Calculated properties

compound; symmetry; system; theory; remark; result; experimental value
Mg2HgZnS4; R3m; -; DFT (r2SCAN); -; electron effective mass m* 0.21 m_e; -
orthorhombic AlGa₂PSb₂; No. 44; fixed Ga₂AlPAs₂ cell; GW (G0W0@r2SCAN); -; theoretical E_gap 1.06 eV; -
cubic NiPt₇; No. 225; under biaxial strain of +2% in the (001) plane, other dimensions fixed; DFT-PBEsol; without LO-TO splitting; highest Γ-point phonon frequency 193 cm⁻¹; -
trigonal Ni₃Ca₂; No. 164; -; DFT (r2SCAN); without LO-TO splitting; highest Γ-point phonon frequency 290 cm⁻¹; -
hexagonal NbLiO₂; No. 194; +3% [112̄0] uniaxial strain; optPBE-vdW; -; V/N 9.9 Å^3/atom; unstrained NbLiO2 (P63/mmc): volume 9.66 Å³/atom (diffraction)
orthorhombic SnCa₂Se₂S₂; No. 55; -; DFT-PBEsol; doubtful: the gap is so narrow that the bands may be inverted; electron effective mass m* 0.29 m_e; -
orthorhombic Pb₅Se₃Te₂; No. 71; under 1 GPa pressure; GFN1-xTB (tight binding); -; V/N 27.3 Å^3/atom; -
Pt4AuCuSn2; Amm2; -; SOGGA; -; V/N 15.9 Å^3/atom; -
AuCd-type PtNb; -; -0.8% [001] uniaxial strain; SevenNet-0 (machine-learned potential); -; V/N 16.6 Å^3/atom; -
SrCa2Ga4; Immm; -; DFT-PBEsol; -; "density of electronic states g(E) within roughly 0.2 eV on either side of the Fermi level 0.611 states/eV per atom; G_Hill 28.78 GPa; modulus of elasticity (Hill average) 70.57 GPa; Voigt-Reuss-Hill Poisson ratio ν_VRH 0.226; isotropic aggregate VP 4.415 km s⁻¹; transverse elastic wave velocity in the polycrystal 2.626 km s⁻¹"; -
monoclinic Cd₂SrBaF₈; No. 8; -; r2SCAN+D3(BJ); -; electron effective mass m* 0.60 m_e; -
Sc3SiO; P4/mbm; -; MS-B86bl; -; density of electronic states g(E) within roughly 0.4 eV on either side of the Fermi level 0.571 states/eV per atom; -